Computed values

* monoclinic CaTiBr6 in C2: rev-vdW-DF2 density 3.79 g/cm^3
* monoclinic SnS2Cl2 (1 0 0) surface in P21/c: r²SCAN+rVV10 depth of the valence band maximum below the vacuum level in semilocal DFT 7.32 eV, χ (semilocal DFT) 5.42 eV
* orthorhombic lithium zinc vanadate in Pna21: DFT (r2SCAN) average volume per atom 13 Å^3/atom
* tetragonal Ba2PdH (0 0 1) surface in P4/mmm: DFT (r2SCAN) surface energy γ 0.4 J/m2
* Er3Pt2 in P-3m1: DFT (r2SCAN) E_form -1.2 eV/atom
* tetragonal ZrAgAu (1 1 0) surface in I4mm: PET-MAD transition-state energy for H2 dissociation (MLIP energies and geometries) 0.03 eV, E_ads(H2, molecular) (MLIP energies and geometries) -0.40 eV, E_ads(dissociated H2, adjacent fragments, MLIP//MLIP) -0.46 eV
* orthorhombic Na2SnSe2 in Pnma: hybrid DFT (HSE06) computed band gap 1.7 eV
* α-hafnium nitride iodide: r²SCAN+D4 magnetic moment per atom 0.0 Bohr magnetons per atom
* tetragonal TiRh2Cu (1 0 1) surface in P4/mmm: DFT (r2SCAN) surface energy γ 2.3 J/m2
* orthorhombic BaSrCu8 in Cmcm: DFT (PBE) magnetic moment per atom 0.0 Bohr magnetons per atom
* cubic cerium phosphide in Fm-3m: r²SCAN+rVV10 largest atom-resolved magnetic moment 0.84 Bohr magnetons, magnetisation μ0M 0.20 T, absolute DOS spin polarization at EF 86 %, energy by which FM order is favored over the best competing order 1 meV per magnetic atom; vs measured: ordered moment = 0.8 μB (for Ce)
* cubic HfFeSb in F-43m: DFT (r2SCAN) average volume per atom 19 Å^3/atom
* hexagonal SmNiSb in P63/mmc: DFT (r2SCAN) density 8.32 g/cm^3, energy relative to competing phases 55 meV/atom, density of states at the Fermi level 0.43 per eV per atom
* V3Ge4Si2 in C222: DFT (r2SCAN) average volume per atom 14 Å^3/atom
* trigonal lead(IV) oxide in P-3m1: DFT (r2SCAN) E_form -0.8 eV/atom; vs measured: PbO2 (plattnerite, P42/mnm): formation enthalpy = -277.4 kJ/mol (298.15 K)
* YTi6Rh3 in Cmcm, compare: mixture: RPBE volume calculated with the RPBE functional 17.78 Å^3/atom, RPBE enthalpy of formation ΔHf at 0 K -0.538 eV/atom
* F–Si(O)–Si(O)(O)–H dimers at −1% strain: DFT (PBE) E_strain + E_steric 1.90 eV per dimer, ionization energy EI 5.42 eV
* orthorhombic SrCa3O4 in Cmmm: r²SCAN+rVV10 E_form -3.2 eV/atom
* cubic NpPd3 in Pm-3m: DFT (r2SCAN) E_form -0.7 eV/atom
* B19 MoIr (1 0 1) surface: DFT (r2SCAN) work function Φ 4.4 eV
* ZnSe, doped with 10^17 cm⁻³ Li, grown at 1000 °C with anion share 1: r²SCAN (remark: in holes, at the solubility limit) log₁₀(doping limit/cm⁻³) 20.19
* hexagonal Ta2MoB6 in P6/mmm: DFT (r2SCAN) magnetic moment per atom 0.0 Bohr magnetons per atom
* trigonal Na2Sn2Se3 in P-3m1: r²SCAN+rVV10 computed band gap 0.7 eV
* hexagonal BaAlGe (0001) surface in P-6m2: r²SCAN+rVV10 surface energy γ 0.9 J/m2